First-principles data

DFT-PBE gives BiAlO3 (bismuth aluminum oxide) [R3c, No. 161] (in the BiFeO3 lattice) a calculated smallest direct gap of 3.136 eV. WC gives paraelectric LN a volume of 10.7 Å³/atom. Experiment gives LiNbO3 (R-3c) a volume of 10.29 Å³/atom (diffraction). DFT-PBE gives MnAl2Te4 [Fmm2] (-2.4% biaxial strain in the (001) plane, other dimensions held) (remark: doubtful) a hole mass (harmonic mean over directions) of 0.333 m_e. PBE0 gives BaSrTi2O6 [Pm] (at 2 GPa) a calculated smallest direct gap of 4.747 eV. Measurements on BaSrTi2O6 (alloy, Pm-3m) find a smallest direct gap of 3.96 eV (film, optical transmittance). SevenNet-0 (machine-learned potential) predicts that KFeSe2 (potassium iron selenide) [C2/c, No. 15] (+0.75% equibiaxial strain in (001)) has a volume of 28.8 Å³/atom. DFT-PBE gives CdZnSSe [P3m1, No. 156] (+1% equibiaxial strain in (0001)) a lowest optical phonon at the zone centre (negative if imaginary) of 45.75 cm⁻¹. rev-vdW-DF2 predicts that V2SeS [C2/m, No. 12] (uniaxial [010] strain of -2.25%) has a density of states within about 0.2 eV of the Fermi level of 0.982 states/eV per atom. DFT-PBEsol gives L12 trinickel silicide a mean Fermi velocity of 1.666 10⁵ m/s. DFT-PBE gives LiBeAs (lithium beryllium arsenide) [P4/nmm, No. 129] (+2.25% equibiaxial strain in (110)) a lattice constant a of 3.751 Å, a lattice constant c of 6.338 Å, a density of 3.387 g/cm³, a mean distance to the nearest neighbour of 2.466 Å, a shortest distance from Li to its first shell of neighbours of 2.715 Å and a longest distance from Li to its first shell of neighbours of 2.893 Å. When unstrained LiBeAs (P4/nmm) is measured, a = 3.749, c = 6.219 Å (X-ray diffraction). When unstrained LiBeAs (ZrSiS type, P4/nmm) is measured, the density is 3.41 g/cm³ (single crystal). PET-OMat-S (machine-learned potential) gives YScInN3 (yttrium scandium indium nitride) [Cmmm, No. 65] a formation energy of -1.11 eV/atom. DFT-PBEsol gives Li2CoSnS4 (lithium cobalt tin sulfide) [Fmm2, No. 42] a formation energy of -0.70 eV/atom. DFT-PBE predicts that an atomically thin sheet of nickel(II) telluride (biaxial strain ε∥ = +2.4%) has a mean distance to the nearest neighbour of 2.496 Å, a height between the outermost atoms of 3.534 Å, a shortest distance from Te to its first shell of neighbours of 2.496 Å and a longest distance from Te to its first shell of neighbours of 2.520 Å. DFT-PBE predicts that PbFCl-type zirconium oxysulfide ((001) in-plane biaxial strain of +2%, no out-of-plane cell relaxation) has an energy relative to the unstrained cell of 12.56 meV/atom and a mean in-plane stress, positive in tension of 7.182 GPa. DFT-PBE gives dicesium trisulfide [Cmc21, No. 36] an electron effective mass of 0.66 m_e. DFT-PBE predicts that ScPb2TaO6 (scandium lead tantalum oxide) [Amm2, No. 38] (-1% equibiaxial strain in (001)) has a lattice constant a of 8.089 Å, a lattice constant b of 5.789 Å, a lattice constant c of 5.997 Å, a density of 8.708 g/cm³, a mean distance to the nearest neighbour of 2.051 Å and a shortest distance from Pb to its first shell of neighbours of 2.430 Å. rSCAN predicts that Sn2ZrTiO6 [Fm-3m] (remark: doubtful: it includes the strain energy of another functional's geometry) has a formation energy of -2.47 eV/atom. DFT-PBEsol predicts that LaTiAl2O6 [I-42m] has a formation energy of -3.06 eV/atom. DFT-PBE predicts that In4N3As [Amm2, No. 38] ((010) in-plane biaxial strain of +2%, no out-of-plane cell relaxation) has a mean distance to the nearest neighbour of 2.284 Å, a shortest distance from As to its first shell of neighbours of 2.560 Å and a longest distance from As to its first shell of neighbours of 2.560 Å. DFT-PBE predicts that a sheet of TiS2 (remark: without LO-TO splitting) has a highest zone-center phonon of 374 cm-1. DFT-PBEsol predicts that ScGaAl2O6 (scandium gallium aluminum oxide) [R3, No. 146] (uniaxial [0001] strain of +1%) (remark: doubtful) has a hole mass (harmonic mean over directions) of 4.073 m_e. DFT (LDA) gives a sheet of InGaSe2 a lowest optical phonon at the zone centre (negative if imaginary) of 45.64 cm⁻¹. DFT-PBEsol predicts that SrC2N2S2 [C2/c, No. 15] has a volume of 18.6 Å³/atom. As measured, it has a volume of 19.12 Å³/atom (diffraction). HSE06@PBE predicts that WMoS2Se2 [P-3m1, No. 164] (uniaxial [1-100] strain of +1%) has a calculated band gap of 0.86 eV. In experiments on WMoS2Se2 (alloy, P63/mmc), the optical gap is 1.74 eV (nanostructure, UV-Vis absorbance). RPBE gives HfSiC2 [P3m1, No. 156] a calculated band gap of 0.84 eV.